Computed values

Formula  Symmetry  Case  Method  Result  lab value
In2Al2N3P  Pmm2  Pb substituting for Al (next to 2 N), 1 in 8  r2SCAN meta-GGA  DOS near E_F (about ±0.4 eV) 0.153 states/eV per atom  -
Ru2Al3  I4/mmm  -  DFT (PBEsol)  DOS near E_F (about ±0.4 eV) 0.319 states/eV per atom  -
HgIn2  I4/mmm  -  r²SCAN+rVV10  DOS near E_F (about ±0.4 eV) 0.409 states/eV per atom  -
HfO2  -  (100) film, about 9 Å thick, with Ti for the outermost Hf  DFT-LDA  IP 6.13 eV  -
L10 PdPt  -  (101) face, film thickness 6.7 Å  PET-OMAD-S (machine-learned potential)  surface energy per unit area 1.64 J m-2  -
ordered In0.5Ga0.5P0.5As0.5  R3m  (11-20) face, film thickness 4.1 Å  DFT (PBE)  E_vac − E_CBM 3.62 eV  -
ordered Si1.5Ge0.5C  C2  -  DFT (PBE)  atomic volume 13.7 Å³/atom  -
Ag3AsS3  R3c  -  DFT (PBEsol)  formation energy from the elements -0.09 eV/atom  formation enthalpy -121.4 kJ/mol (powder, 298 K, EMF with solid electrolyte)